Simulation summary

HSEsol gives Ba3SeO6 [C2/m] a calculated minimum vertical gap between the valence and conduction bands of 4.90 eV, a calculated Eg (with SOC) of 4.76 eV, a mass density of 6.39 g/cm3 and an energy above the lowest-energy combination of other phases of -19 meV per atom. r²SCANh gives LaMoO4 [#15] a calculated minimum vertical gap between the valence and conduction bands of 1.08 eV, a mass density of 6.05 g/cm3 and an energy above the lowest-energy combination of other phases of 11 meV per atom. HSE06 gives NaSrHfSbO6 [#216] a calculated minimum vertical gap between the valence and conduction bands of 5.44 eV. HSE06 predicts that Cu2SnSeS2 [#36] has a calculated minimum vertical gap between the valence and conduction bands of 0.81 eV, a mass density of 5.02 g/cm3 and an energy above the lowest-energy combination of other phases of 7 meV per atom. HSE06 predicts that Sr4Ti3O10 [#139] has a calculated minimum vertical gap between the valence and conduction bands of 3.71 eV. r²SCAN+U gives GdCuW2O8 [#2] a calculated minimum vertical gap between the valence and conduction bands of 2.25 eV and a calculated Eg (with SOC) of 2.12 eV. HSE06 predicts that rhodochrosite (MnCO3) has a calculated minimum vertical gap between the valence and conduction bands of 5.52 eV. HSE06 gives CaSb2Te4 [#166] a calculated minimum vertical gap between the valence and conduction bands of 0.87 eV. HSE06 predicts that MgCdGe2P4 [#82] has a calculated minimum vertical gap between the valence and conduction bands of 2.19 eV, a calculated Eg (with SOC) of 2.18 eV, a mass density of 3.79 g/cm3 and an energy above the lowest-energy combination of other phases of -1 meV per atom. HSE06 gives BaCaSn [Pnma] a calculated minimum vertical gap between the valence and conduction bands of 0.69 eV. HSE06 predicts that SrGa2Te4 [#82] has a calculated minimum vertical gap between the valence and conduction bands of 2.59 eV, a calculated Eg (with SOC) of 2.16 eV, a mass density of 4.96 g/cm3 and an energy above the lowest-energy combination of other phases of 53 meV per atom. Experimentally, SrGa2Te4 (I4/mcm) has a band gap of 0.93 eV (powder, 295 K, diffuse reflectance). r²SCAN+U predicts that Ba2CuSi2O7 [P-421m] has a calculated minimum vertical gap between the valence and conduction bands of 2.35 eV.